Measurements on CuFeS2 (I-42d) find a volume of 18.22 Å³/atom (diffraction). Calculations on chalcopyrite CuFeS$_2$ with r2SCAN yield a V/N of 18.0 Å^3/atom.

With HSE06, we obtain for vanadium on the Cu site in Cu$_2$HgSiSe$_2$S$_2$ (space group Fmm2, orthorhombic) (remark: further charges may be stable) a (+/2+) thermodynamic transition level above the valence band edge of 0.24 eV and a (+/2+) thermodynamic transition level below the conduction band edge of 1.08 eV.

Calculations on the random-alloy phase of Cu$_{0.062}$Ge$_{0.938}$Se (space group Pnma, orthorhombic) with r²SCAN+rVV10 yield an average Ge–Se bond length of 2.55 Å and an average Cu–Se bond length of 2.32 Å.

With r²SCAN with HSE06 band edges, we obtain for a H interstitial in wurtzite BeTe (space group P6$_3$mc, hexagonal) a (-/+) thermodynamic transition level above the valence band edge of 0.67 eV and a (-/+) thermodynamic transition level below the conduction band edge of 2.25 eV.

With HSE06, we obtain for As on B's site next to Si on B's site in cubic BAs (space group F-43m) (remark: shallow levels aren't counted) a most positive stable charge state of 3 e and a most negative thermodynamically stable charge state of -1 e.

Calculations on interstitial H in kieserite (MgSO$_4$·H$_2$O) with r²SCAN with HSE06 band edges yield a (-/+) thermodynamic transition level above the valence band edge of 3.99 eV and a (-/+) thermodynamic transition level below the conduction band edge of 3.68 eV.

With HSE06, we obtain for F on O's site next to a vacancy of Si in ZrSiO4 (space group I41/amd) (remark: F_O–v_Si can rearrange into a lower defect; v_Si(0) can rearrange into a lower defect; the host may rearrange around v_Si(0); v_Si can rearrange into a lower defect) a binding energy E$_b$ for neutral defects (positive if bound) of 5.95 eV.

With r2SCAN, we obtain for Mo$_2$Ga$_2$C(0001) surface (space group P6$_3$/mmc, hexagonal) (outermost layer Ga, subsurface Mo) a surface formation energy of 1.85 J m-2.

With r²SCAN+rVV10, we obtain for CdAlBiTe(11-20) surface (space group R3m, rhombohedral) (outermost layer CdAlBiTe, subsurface CdAlBiTe) a scalar surface stress ½ Tr f (positive if tensile) of 0.5 N/m.

With r2SCAN, we obtain for B2 LaHg(100) surface (outermost layer a half-occupied layer of Hg, subsurface La) a scalar surface stress ½ Tr f (positive if tensile) of 0.2 N/m.

Calculations on the (100) surface of DyCuW2O8 (space group P-1) (ending in half a plane of CuO2 over O) with r2SCAN yield an outward displacement of the outermost Cu atoms relative to the slab centre of 0.27 Å.

With r2SCAN, we obtain for C14 Laves phase DyOs$_2$(10-10) surface (outermost layer Dy$_2$Os, subsurface 2 Os) a surface formation energy of 2.28 J m-2.